DFT results

At the PET-MAD-S 1.6 (machine-learned potential) level, Nb3WO8 (space group P2/m) shows a Voigt–Reuss–Hill shear modulus of 79.12 GPa, a VRH Young's modulus of 212.2 GPa, a Poisson's ratio (Voigt–Reuss–Hill average) of 0.341, a speed of sound (longitudinal, polycrystalline) of 6.814 km/s, a polycrystalline transverse sound velocity of 3.348 km/s and a Debye temperature (elastic) of 494.8 K.
At the PET-MAD-S 1.6 (machine-learned potential) level, TiPtSi2 (titanium platinum silicide) (space group P21/m) (under biaxial strain of +2.25% in the (001) plane) (remark: doubtful: it relaxed to a cell whose proportions differ from the given one's by over 8%) shows an elastic strain energy of 3.759 meV/atom and a ⟨σ∥⟩ (tension positive) of 1.680 GPa.
At the MS2 level, Sr2TiSnO6 (strontium titanium tin oxide) (space group P4/mmm) shows a mean atomic volume of 13 Å³ per atom.
At the DFT-PBE level, WVO4 (tungsten vanadium oxide) (space group Pmma) (+1% [100] uniaxial strain, lateral dimensions fixed) shows a DOS within ~0.4 eV of EF of 0.522 states/eV per atom, an electron spin polarization in an energy window around EF of 31.42 %, a largest atomic spin magnetic moment of 1.425 Bohr magnetons, an elastic strain energy of 0.526 meV/atom and an axial stress under uniaxial loading (tensile positive) of 1.146 GPa.
At the DFT-PBE level, PbSnSTe (space group R3m) (under biaxial strain of -1% in the (0001) plane) shows a computed electronic band gap of 0.0 eV.
According to DFT-PBEsol, Pd4Co2Si3 (palladium cobalt silicide) (space group Amm2) has a DOS within ~0.2 eV of EF of 0.601 states/eV per atom, an electron spin polarization in an energy window around EF of -18.98 % and a largest atomic spin magnetic moment of 0.353 Bohr magnetons.
At the LAK level, ordered AlP0.5As0.5 (space group Cm) (remark: doubtful) shows a me* of 0.35 m_e.
According to DFT-PBEsol, Ta2CrC3 (tantalum chromium carbide) (space group P-3m1) has a mean atomic volume of 10 Å³ per atom.
According to PET-OMat-S (machine-learned potential), ordered MoTe1.75S0.25 (space group Cm) (remark: doubtful: it includes the strain energy of another functional's geometry) has a formation energy from the elements of -0.3 eV per atom.
At the PBE+D3(BJ) level, ordered In0.125Ga0.625Al0.25Te (space group P3m1) (remark: doubtful: the gap is so narrow that the bands may be inverted) shows a me* of 0.34 m_e.
According to DFT-PBEsol, Sr3ZnIrO6 (space group R-3c) has a ρ_calc of 6.924 g/cm^3, an average nearest-neighbor distance of 2.153 Å, a lattice parameter a of 9.534 Å, a c-axis lattice parameter of 11.27 Å and an avg. NN distance at the Zn site (6 neighbors) of 2.192 Å. Measurements on it find a = 9.639, c = 11.214 Å (powder X-ray diffraction).
According to PET-MAD-S 1.6+D3(BJ) (machine-learned potential), CdSc2S4 (space group Fd-3m) has a formation energy from the elements of -1.9 eV per atom.
At the RPBE level, wurtzite gallium monoarsenide shows a mean atomic volume of 25 Å³ per atom. As measured, GaAs (F-43m) has a volume of 22.59 Å³/atom (diffraction).
According to hybrid DFT (HSE06), a sheet of iron trichloride has an ionization potential (IP) of 8.7 eV.
According to PET-OMAD-S (machine-learned potential), W2Si3C5 (space group I-4m2) has a formation energy from the elements of 0.2 eV per atom.
At the hybrid DFT (HSE06) level, a sheet of AsSbSeTe2 (+1.5% equibiaxial in-plane strain) shows a computed electronic band gap of 0.9 eV.